| Compound | Symmetry | System | observed | Method | Remark | Result |
|---|---|---|---|---|---|---|
| ZrTiP2Cl2 | - | sheet, +2% biaxial strain in its plane | - | PBE | - | mean distance to the nearest neighbour 2.540 Å; height between the outermost atoms 5.357 Å; shortest distance from Ti to its first shell of neighbours 2.486 Å; longest distance from Ti to its first shell of neighbours 2.579 Å |
| monoclinic Mg2Ni9O13 | No. 12 | - | - | r²SCAN | - | net magnetic moment 0.58 μB per atom |
| LuNbO4 | Cmmm | - | - | MACE-MPA-0 (machine-learned potential) | - | formation energy -3.21 eV per atom |
| rutile GeO2 | P42/mnm | +1% biaxial strain in the (100) plane | unstrained GeO2 (rutile, P42/mnm): band gap = 4.68 eV | GW (G0W0 from PBE) | - | calculated smallest direct gap 2.816 eV |
| LaFe3B4O12 | R32 | +1.5% biaxial strain in the (0001) plane | - | PBEsol | not the ground state | largest spin moment on one atom 4.056 μB; energy relative to the unstrained cell 4.719 meV/atom; mean in-plane stress, positive in tension 5.133 GPa |
| GeSb2S4 | - | two-dimensional (2D) nanosheet, biaxial in-plane strain ε = -1% | - | LDA | doubtful: the gap is so narrow that the bands may be crossed or inverted | calculated smallest direct gap 0.429 eV |
| rhombohedral MgZn5O6 | No. 146 | - | - | r²SCAN | doubtful: it includes the strain energy of another functional's geometry | formation energy -1.87 eV per atom |
| Sn3SiGe4 | Cm | +0.5% biaxial strain in the (001) plane | - | r²SCAN | - | calculated band gap 0.00 eV |
| cubic YTiO3 | No. 221 | - | YTiO3 (Pnma): volume = 11.47 Å³/atom (127 K, diffraction) | r²SCAN | - | volume 11.5 Å³ per atom |
| rhombohedral HgZn4S5 | No. 160 | uniaxial strain ε = +1% along [1-100] | - | PBEsol | - | volume 20.5 Å³ per atom |
| trigonal Ta2ReMoP4 | No. 156 | - | - | PET-OMat-S (machine-learned potential) | - | volume 15.1 Å³ per atom |
| W2Se3S | - | two-dimensional (2D) nanosheet, biaxial in-plane strain ε = +0.5% | - | HSE06 | doubtful | ionization potential 5.78 eV |
| trigonal SnW2MoS8 | No. 156 | uniaxial strain ε = -3% along [11-20] | - | PBE+D3(BJ) | - | density of states within about 0.4 eV of the Fermi level 0.097 states/eV per atom; energy relative to the unstrained cell 10.59 meV/atom; uniaxial stress, positive in tension -6.078 GPa |
| monoclinic Na2TaO3 | No. 12 | - | - | rSCAN | - | hole mass (harmonic mean over directions) 1.831 m_e |
| trigonal PtPdNi2Si2 | No. 156 | - | - | PET-OMat-S (machine-learned potential) | - | formation energy -0.47 eV per atom |
| orthorhombic Ba2ZnSb2 | No. 72 | under biaxial strain of +0.5% in the (001) plane | - | PBEsol | - | energy relative to the unstrained cell 0.412 meV/atom; mean in-plane stress, positive in tension 0.407 GPa |
| trigonal Sc2Ge2Te5 | No. 164 | under biaxial strain of +1.2% in the (0001) plane | - | LDA | - | calculated band gap 0.59 eV |
| monoclinic La2TaNbO8 | No. 3 | cell parameters taken from Lu2TaNbO8 | - | HSE06 | - | calculated smallest direct gap 5.370 eV |
| WMo2N3 | P-6m2 | -3% uniaxial strain along [0001] | - | revTPSS | - | density of states within about 0.4 eV of the Fermi level 0.426 states/eV per atom |
| tetragonal Zn4ZrP2Bi2 | No. 123 | - | - | LDA | - | calculated band gap 0.00 eV |
| tetragonal KNbO3 | - | - | - | HSE06 | - | calculated band gap 2.90 eV |
| monoclinic ScTaO4 | No. 14 | cell parameters taken from YTaO4 | - | PBEsol | - | hole mass (harmonic mean over directions) 2.646 m_e |
| triclinic Hf3ZrO8 | No. 1 | - | - | SevenNet-l3i5+D3(BJ) (machine-learned potential) | - | shear modulus (Hill average) 91.38 GPa; Young's modulus (Hill average) 233.6 GPa; Poisson's ratio (Hill average) 0.278; longitudinal speed of sound in a polycrystal 5.746 km/s; transverse speed of sound in a polycrystal 3.187 km/s; elastic Debye temperature 466.8 K |
| trigonal CdHgS2 | No. 156 | (10-10) plane strained biaxially by -3.6%, remaining dimensions unchanged | - | Stillinger-Weber (force field) | without LO-TO splitting | highest zone-center phonon frequency 395 cm⁻¹ |